DFT results

Within GGA-PBE, CoCuTi6 [P-6m2, #187] is found to have a volume of 15.4 Å³ per atom.
Within r2SCAN meta-GGA, CdMg3Se2Te2 [Pmmm, #47] is found to have a mean electron effective mass of 0.17 electron masses.
orthorhombic Br3CsPb [Pnma, #62] was studied in PBE0@PBE, where its calculated smallest direct gap equals 4.499 eV.
Within GGA-PBE, C3N3Nb5Ti [Cm, #8] (under biaxial strain of -2.4% in the (010) plane) is found to have a volume of 10.6 Å³ per atom.
Within DFT-LDA, β-In2Se3 [R-3m, #166] (remark: doubtful) is found to have a density of states within about 0.2 eV of the Fermi level of 0.126 states/eV per atom.
MgO6SrTi2 [I4mm, #107] was studied in GGA-PBE (remark: doubtful), where its mean electron effective mass equals 0.97 electron masses.
YScN2 [I41/amd] was studied in GGA-PBEsol (remark: without LO-TO splitting), where its highest zone-center phonon frequency equals 482 cm⁻¹.
In experiments on O2Zr (Fm-3m), the density is 5.9 g/cm³ (cubic, stabilised with CaO) and a = 5.1 Å (fluorite). Within r2SCAN meta-GGA, c-O2Zr is found to have a density of 6.209 g/cm³, a lattice constant a of 5.089 Å and a mean distance from the Zr site to its 8 nearest neighbours of 2.204 Å.
GaIn4P3Sb2 [R3m, #160] (under biaxial strain of -4.5% in the (11-20) plane) was studied in WC, where its volume equals 27.0 Å³ per atom.
Within r2SCAN meta-GGA, IO2SbTh2 [P4mm, #99] (with the lattice vectors of Th2AsO2I) is found to have a shear modulus (Hill average) of 32.86 GPa, a Young's modulus (Hill average) of 75.16 GPa, an elastic constant C11 of 161.5 GPa, an elastic constant C12 of 33.70 GPa, an elastic constant C13 of 26.94 GPa and an elastic constant C33 of 15.44 GPa.
Within GGA-PBE, B4Co3Fe [Pm, #6] (uniaxial strain ∥ [001]: +1.5%) is found to have a volume of 7.8 Å³ per atom.
AuB4C4Li3 [P2/m, #10] (with the lattice vectors of Li3AgB4C4) was studied in GGA-PBE, where its mean distance to the nearest neighbour equals 1.863 Å and its mean distance from the Au site to its 18 nearest neighbours equals 2.684 Å.
When La2LiO6Ru (P21/c) is measured, the volume is 12.20 Å³/atom (diffraction). Within GGA-PBE, La2LiO6Ru [P2_1/c, #14] (remark: not the ground state) is found to have a volume of 12.6 Å³ per atom.
Hf3N4V [Pm-3m, #221] was studied in MACE-MPA-0 (machine-learned potential), where its longitudinal speed of sound in a polycrystal equals 6.094 km/s, its transverse speed of sound in a polycrystal equals 3.323 km/s and its elastic Debye temperature equals 494.0 K.
Within GGA-PBE, orthorhombic PtSi [Pnma, #62] (under biaxial strain of -1.2% in the (001) plane) (remark: doubtful: the k-mesh, or the interpolation on it, may be too coarse) is found to have a density of states within about 0.2 eV of the Fermi level of 0.230 states/eV per atom.
Experiment gives unstrained KNbO3 (Amm2) a static permittivity of 1000 (component associated with r42). KNbO3 [Amm2] (-2% uniaxial strain along [100]) was studied in GGA-PBE, where its static dielectric constant equals 26.3.